DFT results

compound  space group  method  remark  result  observed
chromium orthoniobate  Cmmm, #65  r²SCAN  -  highest magnetic moment on any atom 2.41 Bohr magnetons; saturation magnetic polarisation Js 0.00 T; energy of the lowest non-ferromagnetic order relative to the ferromagnetic state -4.7 meV per magnetic atom  -
Rb2NiCl6 (rubidium nickel chloride)  I4/mmm, #139  r²SCAN+rVV10  -  highest magnetic moment on any atom 0.91 Bohr magnetons; saturation magnetic polarisation Js 0.10 T  -
LiMnBr4 (lithium manganese bromide)  I-4, #82  r²SCAN+U  -  highest magnetic moment on any atom 3.92 Bohr magnetons; saturation magnetic polarisation Js 0.00 T; energy of the lowest non-ferromagnetic order relative to the ferromagnetic state -2 meV per magnetic atom  -
ThOsI (thorium osmium iodide)  P-3m1, #164  r²SCAN  the magnetic order is undecided  highest magnetic moment on any atom 0.14 Bohr magnetons; saturation magnetic polarisation Js 0.02 T; Fermi-level spin polarization magnitude 41 %; energy of the lowest non-ferromagnetic order relative to the ferromagnetic state 3 meV per magnetic atom  -
LiSc2In  Fm-3m  r²SCAN  the magnetic order is undecided  highest magnetic moment on any atom 0.22 Bohr magnetons; saturation magnetic polarisation Js 0.10 T; Fermi-level spin polarization magnitude 20 %; energy of the lowest non-ferromagnetic order relative to the ferromagnetic state 3 meV per magnetic atom  -
MgNpO4 (magnesium neptunium oxide)  Cmmm, #65  r²SCAN  -  highest magnetic moment on any atom 0.93 Bohr magnetons; saturation magnetic polarisation Js 0.00 T; energy of the lowest non-ferromagnetic order relative to the ferromagnetic state -7 meV per magnetic atom  -
Tc5Si3 (technetium silicide)  Pbam, #55  r²SCAN  the magnetic order is undecided  highest magnetic moment on any atom 0.38 Bohr magnetons; saturation magnetic polarisation Js 0.00 T; Fermi-level spin polarization magnitude 0.0 %; energy of the lowest non-ferromagnetic order relative to the ferromagnetic state -1.5 meV per magnetic atom  -
MnRuAs  P63/mmc  r²SCAN  -  highest magnetic moment on any atom 3.73 Bohr magnetons; saturation magnetic polarisation Js 0.96 T; Fermi-level spin polarization magnitude 10 %; energy of the lowest non-ferromagnetic order relative to the ferromagnetic state 10.4 meV per magnetic atom  MnRuAs (P-62m): saturation moment per atom = 1.32 μB (powder, saturation magnetization)
LiNi2VO4 (lithium nickel vanadium oxide)  Cmmm, #65  r²SCAN+U  -  highest magnetic moment on any atom 1.67 Bohr magnetons; saturation magnetic polarisation Js 0.32 T; energy of the lowest non-ferromagnetic order relative to the ferromagnetic state -81 meV per magnetic atom  -
Li2MgSb (lithium magnesium antimonide)  F-43m, #216  r²SCAN  the magnetic order is undecided  highest magnetic moment on any atom 0.18 Bohr magnetons; saturation magnetic polarisation Js 0.11 T; Fermi-level spin polarization magnitude 30 %; energy of the lowest non-ferromagnetic order relative to the ferromagnetic state 14 meV per magnetic atom  -
tetragonal iron hemiboride  -  r²SCAN  -  highest magnetic moment on any atom 2.45 Bohr magnetons; saturation magnetic polarisation Js 1.97 T; Fermi-level spin polarization magnitude 58 %; energy of the lowest non-ferromagnetic order relative to the ferromagnetic state 164 meV per magnetic atom  ordered moment = 1.9 μB (tetragonal CuAl2-type, for Fe), saturation magnetisation = 1.596 T (tetragonal, 293 K)
Li3CrF4 (lithium chromium fluoride)  P4/mmm, #123  r²SCAN+U  the magnetic order is undecided  highest magnetic moment on any atom 3.92 Bohr magnetons; saturation magnetic polarisation Js 0.03 T; Fermi-level spin polarization magnitude 55 %; energy of the lowest non-ferromagnetic order relative to the ferromagnetic state 0.0 meV per magnetic atom  -
URuGe  Pnma  r²SCAN  -  highest magnetic moment on any atom 1.65 Bohr magnetons; saturation magnetic polarisation Js 0.00 T; Fermi-level spin polarization magnitude 0.0 %; energy of the lowest non-ferromagnetic order relative to the ferromagnetic state -7 meV per magnetic atom  -
Li2NiCrO4 (lithium nickel chromium oxide)  Cmmm, #65  r²SCAN+U  -  highest magnetic moment on any atom 1.78 Bohr magnetons; saturation magnetic polarisation Js 0.00 T; energy of the lowest non-ferromagnetic order relative to the ferromagnetic state -6 meV per magnetic atom  -
Mn3As4  C2/m  r²SCAN  -  highest magnetic moment on any atom 3.34 Bohr magnetons; saturation magnetic polarisation Js 0.85 T; Fermi-level spin polarization magnitude 55 %; energy of the lowest non-ferromagnetic order relative to the ferromagnetic state 29 meV per magnetic atom  -
CeRu3Si2 (cerium ruthenium silicide)  P6/mmm, #191  r²SCAN  the magnetic order is undecided  highest magnetic moment on any atom 0.69 Bohr magnetons; saturation magnetic polarisation Js 0.06 T; Fermi-level spin polarization magnitude 31 %; energy of the lowest non-ferromagnetic order relative to the ferromagnetic state 3 meV per magnetic atom  -